Within PBEsol, CoMo$_5$Ti$_2$ (space group Pmmm) is found to have a magnetic moment of 0.10 μB/atom.
AgGdSe$_2$ (space group I4$_1$md) (at 3 GPa) was studied in r2SCAN, where its magnetic moment equals 1.75 μB/atom.
Within PBEsol, In$_3$VO$_6$ (space group R3) (spins alternating (0001) planes) is found to have a magnetic moment of 0.00 μB/atom.
GaFe$_3$ (space group Immm) was studied in PBEsol+SOC, where its magnetic moment equals 1.66 μB/atom.
TiAu2 (space group I4/mmm) (+0.75% biaxial strain in the (110) plane) was studied in AM05 (remark: doubtful: the smearing may have much effect on the result), where its magnetic moment equals 0.08 μB/atom.
CrRbSe$_2$O$_8$ (space group P-3) (spins parallel) was studied in HSE06, where its magnetic moment equals 0.25 μB/atom.
Ni$_4$Co$_5$Rh (space group P3m1) (-2.25% biaxial strain in the (0001) plane, other dimensions held) was studied in r2SCAN, where its magnetic moment equals 1.21 μB/atom.
FeTlAl (space group I4mm) was studied in LDA, where its magnetic moment equals 0.00 μB/atom.
Within r2SCAN, FeCo15Ni4 (space group P4/mmm) (at 5 GPa) is found to have a magnetic moment of 1.63 μB/atom.
Au$_2$MnSc (space group P4/mmm) (on the lattice of ScMnPt2) was studied in MS1, where its magnetic moment equals 0.85 μB/atom.
Within PBEsol, MgTiFe4 (space group F-43m) (+1% uniaxial strain along [111]) (remark: doubtful) is found to have a magnetic moment of 0.89 μB/atom.
Within LDA+U, hexagonal rubidium hexafluoromanganate(IV) (spins ferromagnetic) is found to have a magnetic moment of 0.33 μB/atom.
Within PBEsol, Au$_5$MnSb (space group P4/mmm) is found to have a magnetic moment of 0.64 μB/atom.
Pd3Fe7 (space group C2/m) (spins alternating (010) planes) was studied in r2SCAN+rVV10, where its magnetic moment equals 0.00 μB/atom.
Y5Mo2O12 (space group C2/m) was studied in BEEF-vdW, where its magnetic moment equals 0.05 μB/atom.
FeMnCeGe$_2$ (space group I-4m2) was studied in r2SCAN, where its magnetic moment equals 1.22 μB/atom.
GaIn$_4$CuO$_8$ (space group F-43m) was studied in BEEF-vdW, where its magnetic moment equals 0.02 μB/atom.
Within OFR2, Cr$_5$Te$_6$Se$_2$ (space group C2/m) is found to have a magnetic moment of 1.09 μB/atom.
VTi$_4$Se$_8$ (space group C2/m) was studied in PBEsol, where its magnetic moment equals 0.15 μB/atom.
Experiment gives PuSi (Pnma) a saturation moment per atom of 0.165 μB (saturation magnetisation). Within r2SCAN, PuSi (space group F-43m) (remark: not the ground state) is found to have a magnetic moment of 2.50 μB/atom.
Ni$_{12}$PdFe$_3$ (space group P4/mmm) (+4.5% shear strain between [001] and [110]) was studied in r2SCAN, where its magnetic moment equals 1.10 μB/atom.
Mn$_5$WZr$_4$ (space group P4/mmm) (on the lattice of Ti4WMn5) was studied in optPBE-vdW, where its magnetic moment equals 0.06 μB/atom.
NiCo$_2$Fe (space group P2/m) was studied in r2SCAN+SOC, where its magnetic moment equals 1.74 μB/atom.
Within PBEsol+SOC, GaMn$_5$ (space group Cmmm) is found to have a magnetic moment of 0.57 μB/atom.
Within r2SCAN, MnK$_2$CsSe$_4$ (space group I-42m) (spins parallel) is found to have a magnetic moment of 0.25 μB/atom.
When Pd3Co (phase not stated) is measured, the saturation moment per atom is 0.85 μB (extrapolated to 0 K and infinite field, magnetic induction). Within AM05+SOC, Pd$_3$Co (space group P6$_3$/mmc) is found to have a magnetic moment of 0.78 μB/atom.
Within HSE06, Li4CoN2 (space group Immm) is found to have a magnetic moment of 0.43 μB/atom.
Ti3Se4 (space group C2/m) (at 2 GPa) was studied in PBEsol (remark: doubtful), where its magnetic moment equals 0.00 μB/atom.
BiVO$_3$ (space group Pm-3m) was studied in AM05 (remark: not the ground state), where its magnetic moment equals 0.00 μB/atom.
tetragonal SmAg2Ge2 (space group I4/mmm, No. 139) (-2% equibiaxial strain in (001)) was studied in PBEsol+U+SOC, where its magnetic moment equals 1.19 μB/atom.
CdCl2-type cobalt chloride was studied in SCAN+rVV10, where its magnetic moment equals 1.00 μB/atom.
Within r2SCAN, Co5AlCu (space group I4mm) (+1.6% biaxial strain in the (001) plane) is found to have a magnetic moment of 1.16 μB/atom.